Computed values

Q: What does r2SCAN meta-GGA give for Ca2CoOsO6 [P21/c]?
A: The largest spin moment on one atom is 1.730 μB.

Task: estimate the DFT (PBE) result for matlockite (PbFCl) ((001)-plane biaxial strain: +3%, cell clamped out of plane).
Answer: calculated band gap 3.3 eV
Experimentally, unstrained PbFCl (P4/nmm) has an optical gap of 4.59 eV (single crystal, transmission edge).

Q: What does DFT (PBE) give for Ba4 Bi1 Sb1 [Cmcm, orthorhombic]?
A: The density of states within about 0.4 eV of the Fermi level is 0.615 states/eV per atom and the energy relative to the I4mm order is 0.630 meV/atom.

Task: estimate the DFT (PBE) result for Co1 Nb1 [Pm$\bar{3}$m, cubic].
Answer: density of states within about 0.2 eV of the Fermi level 0.663 states/eV per atom, mean Fermi velocity 3.967 10⁵ m/s, spin polarisation near the Fermi level 28.08 % and largest spin moment on one atom 1.474 μB